Calculated properties

revPBE predicts that BaDy2CuO5 (space group Pnma) has a unit-cell edge length a of 12.318 Å, a b-axis lattice constant of 5.736 Å and a cell length c of 7.317 Å. When it is measured, a = 12.206, b = 5.673, c = 7.136 Å (diffraction, on the paper's own axes). r2SCANh predicts that BiCu3O2(SeO3)2Cl francisite has a volume of 15 Å³ per atom. Experimentally, it has a volume of 14.73 Å³/atom (diffraction). optB86b-vdW gives AuCl3 (space group P2_1/c) a heat of formation of -0.4 eV/atom. Experimentally, it has a formation enthalpy of -117.6 kJ/mol (298.15 K). r2SCAN+D3 predicts that GdFe3(BO3)4 (space group R32) (remark: in its own antiferromagnetic order) has a total magnetic moment per atom of 0.0 μB/atom. HSE predicts that CaB4O7 (space group P2_1/c) has a unit-cell edge length a of 7.865 Å, a b-axis lattice constant of 9.855 Å, a cell length c of 14.427 Å and a β angle of 120.88 °. LDA, Reuss's bound, as under hydrostatic pressure predicts that O'3-NaNiO2 has a B0 of 134 GPa. Measurements on it find a bulk modulus of 119.6 GPa (monoclinic Jahn-Teller distorted layered, 290 K, high-pressure neutron powder diffraction). r2SCANh predicts that hcp Ho (space group P6_3/mmc) (remark: 4f moments left out) has a total magnetic moment per atom of 0.7 μB/atom. In experiments on it, the saturation moment per atom is 10.3 μB. HSE gives CuFeS2 (space group I-42d) a Fe spin moment of 3.70 μ_B. Experiment gives it an ordered moment of 3.85 μB (chalcopyrite, tetragonal, for Fe, powder neutron diffraction).